crystal  space group  system  theory  remark  result  lab value
HfCuGaAl  Pmmm  -  r2SCAN meta-GGA  -  a-axis lattice constant 3.921 angstrom; cell length b 3.948 angstrom; c 4.054 angstrom  -
PtNi₂  C2/m  Co(Ni) defect (next to 8 Ni and 4 Pt), substituted fraction x = 1/24  GGA-PBEsol  -  a-axis lattice constant 8.087 angstrom; cell length b 3.663 angstrom; c 5.142 angstrom; mean distance between the dopant and its 12 nearest neighbours 2.552 angstrom; relative change in volume per atom 0.072 %  -
D019 Ti3In  P63/mmc  Pb substituting for In, 1 in 6  r2SCAN meta-GGA  -  a-axis lattice constant 5.911 angstrom; c 4.772 angstrom; mean distance between the dopant and its 12 nearest neighbours 2.967 angstrom; relative change in volume per atom 0.412 %  -
InGaS₃  P6₁  Mo(Ga) defect, substituted fraction x = 1/6  r2SCAN meta-GGA  -  a-axis lattice constant 6.817 angstrom; c 18.09 angstrom; mean distance between the dopant and its 4 nearest neighbours 2.300 angstrom; relative change in volume per atom 1.304 %  -
BaPdNiZn  R3m  Ca(Ba) defect, substituted fraction x = 1/8  r2SCAN meta-GGA  -  a-axis lattice constant 4.331 angstrom; c 16.20 angstrom; mean distance between the dopant and its 14 nearest neighbours 3.431 angstrom; relative change in volume per atom -1.624 %  -
ScPdCuSn  F-43m  -  r2SCAN meta-GGA  -  a-axis lattice constant 6.465 angstrom  -
β-MoB2  R-3m  -  r2SCAN meta-GGA  -  a-axis lattice constant 3.014 angstrom; c 20.86 angstrom  a = 3.01 Å (synchrotron XRD at 0.3 GPa)
AlB₂P₂As  P2₁  -  r2SCAN meta-GGA  -  a-axis lattice constant 3.440 angstrom; cell length b 5.705 angstrom; c 9.381 angstrom  -
Pt₂CuZn  R-3m  -  r2SCAN meta-GGA  -  a-axis lattice constant 2.790 angstrom; c 25.02 angstrom; calculated density 15.34 g/cm^3; mean nearest-neighbour distance 2.629 angstrom; closest atom–atom distance 2.625 angstrom  -
Al5As4Sb  Cm  Te substituting for As (site 2 of 4), 1 in 20  r2SCAN meta-GGA  -  a-axis lattice constant 13.58 angstrom; cell length b 4.095 angstrom; c 10.04 angstrom; mean distance between the dopant and its 4 nearest neighbours 2.721 angstrom; relative change in volume per atom 0.824 %  -
Ta₂CrCo₃  R-3m  -  r2SCAN meta-GGA  -  a-axis lattice constant 4.806 angstrom; c 11.37 angstrom  -
zinc blende MgSe  F-43m  Cr(Mg) defect, 6.25% Cr doping  r2SCAN meta-GGA  -  a-axis lattice constant 5.942 angstrom; mean distance between the dopant and its 4 nearest neighbours 2.546 angstrom; relative change in volume per atom -0.245 %  -
W3Cr2N5  P-6m2  Nb substituting for W (site 2 of 2), 1 in 12  r2SCAN meta-GGA  -  a-axis lattice constant 2.807 angstrom; c 13.80 angstrom; mean distance between the dopant and its 6 nearest neighbours 2.222 angstrom; relative change in volume per atom 0.371 %  -
BaNi₄O₈  R-3m  Bi(Ni) defect (site 1 of 2), 25% Bi doping  r2SCAN meta-GGA  -  a-axis lattice constant 5.982 angstrom; c 19.08 angstrom; mean distance between the dopant and its 6 nearest neighbours 2.098 angstrom; relative change in volume per atom 11.64 %  -
Sn₂HfF₈  -  Ga(Sn) defect in a sheet, substituted fraction x = 1/8  HSE06 hybrid DFT  -  a-axis lattice constant 7.464 angstrom; cell length b 9.720 angstrom; thickness t measured between outermost atomic centres 3.222 angstrom; mean distance between the dopant and its 5 nearest neighbours 2.054 angstrom; relative variation of the area per atom -1.430 %  -
InGa2As2Sb  I-4m2  -  r2SCAN meta-GGA  -  a-axis lattice constant 4.222 angstrom; c 17.94 angstrom; calculated density 5.462 g/cm^3; mean nearest-neighbour distance 2.546 angstrom; closest atom–atom distance 2.505 angstrom  -
alpha-Fe  -  Ta(Fe) defect, 6.25% Ta doping  GGA-PBEsol  -  a-axis lattice constant 2.823 angstrom; mean distance between the dopant and its 8 nearest neighbours 2.493 angstrom; relative change in volume per atom 3.806 %  -
PdPt₃Ge₂  Pmc2₁  -  r2SCAN meta-GGA  -  a-axis lattice constant 3.733 angstrom; cell length b 7.579 angstrom; c 6.592 angstrom  -
CaLaAg₄Si₄  P4/mmm  Ge(Si) defect (site 1 of 2), substituted fraction x = 1/16  r2SCAN meta-GGA  -  a-axis lattice constant 4.281 angstrom; c 10.63 angstrom; mean distance between the dopant and its 5 nearest neighbours 2.636 angstrom; relative change in volume per atom 0.376 %  -
Pb₂SSe  Pmmm  Br(S) defect (site 1 of 2), substituted fraction x = 1/6  r2SCAN meta-GGA  doubtful: the k-mesh, or the interpolation on it, may be too coarse  a-axis lattice constant 4.378 angstrom; cell length b 6.119 angstrom; c 12.84 angstrom  -
ZrTa₂N  P4/nmm  -  r2SCAN meta-GGA  -  a-axis lattice constant 3.322 angstrom; c 11.17 angstrom  -
Ba₅V₅O₁₄  P-3m1  S(V) defect (site 2 of 3), substituted fraction x = 1/5  r2SCAN meta-GGA  -  a-axis lattice constant 5.787 angstrom; c 12.81 angstrom; mean distance between the dopant and its 6 nearest neighbours 2.137 angstrom; relative change in volume per atom 6.969 %  -
NiSi  Pmmn  Bi(Si) defect, substituted fraction x = 1/16  r2SCAN meta-GGA  -  a-axis lattice constant 3.181 angstrom; cell length b 3.183 angstrom; c 4.702 angstrom; mean distance between the dopant and its 10 nearest neighbours 2.660 angstrom; relative change in volume per atom 5.245 %  -
Cu₂CdSiS₄  Pmn2₁  -  r2SCAN meta-GGA  -  a-axis lattice constant 7.611 angstrom; cell length b 6.440 angstrom; c 6.239 angstrom  a = 7.609, b = 6.481, c = 6.249 Å (single crystal, 296 K, single-crystal XRD, on the paper's own axes)
TmAl₂  Fd-3m  Y(Tm) defect, substituted fraction x = 1/8  GGA-PBEsol  -  a-axis lattice constant 7.785 angstrom; mean distance between the dopant and its 16 nearest neighbours 3.264 angstrom; relative change in volume per atom 0.137 %  -
PdTaF₆  -  Cl(F) defect (site 1 of 2) in a sheet, substituted fraction x = 1/24  r2SCAN meta-GGA  -  a-axis lattice constant 5.296 angstrom; cell length b 5.705 angstrom; thickness t measured between outermost atomic centres 3.658 angstrom; mean dopant–nearest-neighbour distance 2.344 angstrom; relative variation of the area per atom 3.195 %  -
CsP₂H₃O₆  P-1  Si(P) defect (site 2 of 2), substituted fraction x = 1/4  GGA-PBEsol  -  a-axis lattice constant 7.475 angstrom; cell length b 7.655 angstrom; c 7.818 angstrom; mean distance between the dopant and its 3 nearest neighbours 1.604 angstrom; relative change in volume per atom 1.234 %  -
MoPtPdNi  P4mm  Ag(Pt) defect, substituted fraction x = 1/8  GGA-PBEsol  -  a-axis lattice constant 2.715 angstrom; c 7.476 angstrom; mean distance between the dopant and its 12 nearest neighbours 2.773 angstrom; relative change in volume per atom 0.262 %  -
CaAg3Ga3  P21/m  -  GGA-PBEsol  -  a-axis lattice constant 6.653 angstrom; cell length b 4.359 angstrom; c 9.448 angstrom; calculated density 7.408 g/cm^3; mean nearest-neighbour distance 2.683 angstrom; angle β between the conventional lattice vectors a and c 110.4 deg  -
cassiterite (SnO₂)  -  Cr(Sn) defect, substituted fraction x = 1/8  r2SCAN meta-GGA  -  a-axis lattice constant 4.718 angstrom; c 3.171 angstrom; mean distance between the dopant and its 6 nearest neighbours 1.949 angstrom; relative change in volume per atom -2.687 %  -
MnCo3Ga4  P4/mmm  Ni substituting for Co (8-fold site), 1 in 12  GGA-PBEsol  -  a-axis lattice constant 2.782 angstrom; c 12.20 angstrom; mean distance between the dopant and its 8 nearest neighbours 2.477 angstrom; relative change in volume per atom 0.289 %  -
SrNiCuZn  R3m  -  r2SCAN meta-GGA  -  a-axis lattice constant 4.187 angstrom; c 15.70 angstrom  -